First-principles data

formula, symmetry, case, method, remark, result, lab value
CaOsO₄, "I4₁/a, tetragonal", -, MS-PBEl, -, directionally averaged hole effective mass (harmonic mean) 4.625 mₑ; maximum local spin moment 1.081 μB, -
MgCdO₂, "R3m, rhombohedral", -, PBEsol, -, formation energy -1.79 eV atom⁻¹, -
Zr₂PdAu, "Fm-3m, cubic", -, LDA (VWN), -, theoretical bandgap energy 0.00 eV, -
HfZrGe2, Pm, -, r²SCAN, -, theoretical bandgap energy 0.00 eV, -
Cd₃Mg₂SeTe₄, "I-4m2, tetragonal", under 1 GPa, PBEsol, doubtful, ε(0) 9.9, -
Ca₃SeC₃, "P-6m2, hexagonal", -, revTPSS, -, formation energy -0.73 eV atom⁻¹, -
BaMg₂O₃, "Immm, orthorhombic", "(100) biaxial strain, ε∥ = +1.6%, ε⊥ = 0", PET-OMat-S (machine-learned potential), -, strain energy per atom 5.063 meV atom⁻¹; average in-plane stress (σxx + σyy)/2 (tensile > 0) 3.559 GPa, -
trititanium aluminide, "I4/mmm, tetragonal", -, PET-OMAD-S (machine-learned potential), without LO-TO splitting, highest-frequency Γ mode without LO–TO splitting 325 cm⁻¹, -
PdTeSe₄, "P2/m, monoclinic", -, r²SCAN, -, electronic density of states near the Fermi level (within about 0.4 eV) 0.387 states/eV per atom; highest Γ-point phonon frequency of the simulation cell 225.3 cm⁻¹, -
AgZr2Al, P4/mmm, -, PET-OMAD-S (machine-learned potential), -, bulk modulus B 101 GPa, -
YTaN2O, Fmm2, on the lattice of LaTaN2O, HSE06, -, theoretical bandgap energy 2.25 eV, "unstrained YTaN2O (alloy, Pnma): band gap = 2.1 eV (diffuse reflectance)"
Nb₂W₃C₂N₃, "P3m1, trigonal", -, PBEsol, -, formation energy -0.62 eV atom⁻¹, -
Ca₂PdAu, "Fm-3m, cubic", +0.5% equibiaxial strain in (110), PET-OMat-S (machine-learned potential), -, atomic volume 23.5 Å³/atom, -
Li₂HgBr₄, "I-42m, tetragonal", under 0.5 GPa, PBEsol+D3(BJ), without LO-TO splitting, highest-frequency Γ mode without LO–TO splitting 361 cm⁻¹, -
Na₂BaSrP₂, "P-4m2, tetragonal", -, N12, -, atomic volume 29.7 Å³/atom, -
TaRuFeZn, "F-43m, cubic", -, r²SCAN, -, density 12.10 g/cc; mean NN distance 2.619 Å; cell parameter a 6.049 Å; average Fe-site bond length (8 nearest neighbors) 2.619 Å, -
SiGe₂P₄, "Fd-3m, cubic", -, PBEsol, -, atomic volume 18.3 Å³/atom, -
MgHfZn₂, "Fm-3m, cubic", cell parameters taken from MgTiZn₂, BEEF-vdW, -, electronic density of states near the Fermi level (within about 0.2 eV) 0.282 states/eV per atom; mean carrier speed at the Fermi energy 5.985 10⁵ m/s; unscreened plasma energy averaged over polarisation directions 4.310 eV; direction-averaged resistivity scaling figure of merit (ρ0λ) 18.71 10⁻¹⁶ Ω m², -
W₂MoSi, "Ama2, orthorhombic", -, r²SCAN, -, density 13.85 g/cc; mean NN distance 2.520 Å; cell parameter a 4.926 Å; b-axis lattice constant 6.920 Å; lattice constant c 6.920 Å; average W-site bond length (14 nearest neighbors) 2.849 Å, -
LaAg₄In, "F-43m, cubic", -, MACE-MPA-0 (machine-learned potential), -, atomic volume 21.5 Å³/atom, -
C15 HfNi₂, "Fd-3m, cubic", -, r²SCAN, doubtful: two programs disagree under PBEsol, direction-averaged resistivity scaling figure of merit (ρ0λ) 15.46 10⁻¹⁶ Ω m², -
NbVCu₂Ge₄, "P4mm, tetragonal", -, HSE06, -, electronic density of states near the Fermi level (within about 0.2 eV) 0.139 states/eV per atom, -
Ga₃AlN₃P, "R3m, rhombohedral", "(0001) biaxial strain, ε∥ = +2%, ε⊥ = 0", HSE06, -, theoretical bandgap energy 0.97 eV, -
NiCo₂SiGe, "P-6m2, hexagonal", -, revTPSS, -, atomic volume 11.9 Å³/atom, -
InGaTe₂, "I4/mcm, tetragonal", uniaxial strain ∥ [100]: -1%, PBEsol, without LO-TO splitting, highest-frequency Γ mode without LO–TO splitting 218 cm⁻¹, -
ScAg₂Al₃, "P6/mmm, hexagonal", -, HSE06, -, atomic volume 18.0 Å³/atom, -
Y2NiZn, P4/mmm, -, MACE-MPA-0 (machine-learned potential), -, G_VRH 28.13 GPa; VRH-averaged elastic modulus E 73.97 GPa; elastic stiffness c11 108.1 GPa; elastic stiffness c12 47.25 GPa; elastic stiffness c13 50.86 GPa; elastic stiffness c33 87.13 GPa, -
HfRhNiCu, "Pmmm, orthorhombic", -0.8% equibiaxial strain in (001), PET-OMat-S (machine-learned potential), without LO-TO splitting, highest-frequency Γ mode without LO–TO splitting 231 cm⁻¹, -
Ru₄Zr₃Ge, "Im-3m, cubic", -, PBEsol, -, atomic volume 15.9 Å³/atom, -
Ga₃B₂P₃Sb₂, "R3m, rhombohedral", "(0001) biaxial strain, ε∥ = +1%, ε⊥ = 0", PBEsol, without LO-TO splitting, highest-frequency Γ mode without LO–TO splitting 671 cm⁻¹, -
Zn₃AsCl₂I, "Pm, monoclinic", -, PBEsol+D3(BJ), -, atomic volume 25.5 Å³/atom, -
Rb₂AsCl₅, "I4mm, tetragonal", -, LDA, -, theoretical bandgap energy 2.74 eV, -